Simulation summary

* cation-ordered wurtzite Zn$_3$WN$_4$: G0W0 with spin-orbit coupling calculated bandgap 3.8 eV; vs experimental value: band gap 4.0 eV (powder, diffuse reflectance)
* monoclinic InSbSe in C2/m: r2SCAN+rVV10 calculated bandgap 1.2 eV
* Magnéli phase tetravanadium heptoxide: HSE06 calculated bandgap 2.1 eV; vs experimental value: band gap 0.15 eV
* monoclinic Sr$_3$Ge$_2$O$_7$ in P2$_1$/c: an optimally tuned hybrid with spin-orbit coupling calculated bandgap 6.7 eV
* MgNbN2 in P63/mmc: HSE06 calculated bandgap 0.0 eV
* monoclinic Bi$_6$TiO$_8$(PO$_4$)$_2$ in C2: HSE06 calculated bandgap 4.0 eV
* rhombohedral Sc$_3$AlO$_6$ in R$\bar{3}$: TASK calculated bandgap 5.7 eV
* RbKZnI4 in P21/m: HSE06 calculated bandgap 4.2 eV
* rhombohedral Zn$_2$ScSbO$_6$ in R3: HSE06 calculated bandgap 4.6 eV
* tetragonal Sr$_7$AgSn$_8$F$_{48}$ in I4/mmm: r2SCAN0 calculated bandgap 4.1 eV
* trigonal InAlN$_2$ in P3m1: HSE06 calculated bandgap 2.1 eV; vs experimental value: Al0.5In0.5N (alloy, wurtzite, P63mc): optical gap 2.56 eV (film, sputtered on sapphire, degenerate n-type 10^20-10^21 cm-3, Burstein-Moss shifted)
* rhombohedral GeTe$_7$S$_{16}$ in R$\bar{3}$m: HSE06+D3 calculated bandgap 0.8 eV
* Ag2PbSeS2 in Cmc21: HSE06+D3 calculated bandgap 0.2 eV
* orthorhombic Ag$_2$S$_3$ in Fdd2: r2SCAN+rVV10 calculated bandgap 1.0 eV
* trigonal SrBi$_4$Te$_7$ in P$\bar{3}$m1: HSE06 calculated bandgap 0.8 eV
* BiScO3 in C2/c: G0W0 with spin-orbit coupling calculated bandgap 4.0 eV
* orthorhombic Hf$_2$ZnN in Cmcm: HSE06 calculated bandgap 0.0 eV
* calcium metagermanate wollastonite in P$\bar{1}$: HSE06 with spin-orbit coupling calculated bandgap 5.4 eV
* rhombohedral Rh$_3$InSnSe$_2$ in R$\bar{3}$m: HSE06 calculated bandgap 0.0 eV
* HfTiC in C2/m: r²SCAN calculated bandgap 0.0 eV
* monoclinic Ag$_2$HgSiTe$_2$Se$_2$ in C2: HSE06 with spin-orbit coupling calculated bandgap 0.9 eV
* Sr2GaN in Pnma: HSE06 calculated bandgap 0.0 eV
* orthorhombic TlAsO$_2$ in Pbcm: HSE06 calculated bandgap 3.2 eV
* zinc-blende indium arsenide in F$\bar{4}$3m, start: HSE06: GW (G0W0 from HSE06) calculated bandgap 0.5 eV; vs experimental value: band gap 0.36 eV (zinc blende)
* trigonal InSnSe$_3$ in P$\bar{3}$1m: HSE06 calculated bandgap 0.7 eV
* TbPd2Ge in Pnma: r²SCAN (remark: 4f levels left out) calculated bandgap 0.0 eV
* RuGe63 in P-43m: HSE06 calculated bandgap 0.8 eV
* tetragonal Zn$_2$SiSe$_4$ in I$\bar{4}$: HSE06 calculated bandgap 2.8 eV
* Zn3MoN4 in Pmn21: HSE06 calculated bandgap 3.4 eV
* tetragonal Nd$_5$AgTe$_4$ in I4/m: HSE06 (remark: 4f levels left out) calculated bandgap 0.0 eV
* Ag2InGaO4 in P2/m: HSE06 calculated bandgap 1.7 eV
* orthorhombic WCd$_{11}$As$_{24}$ in C222: HSE06 calculated bandgap 0.0 eV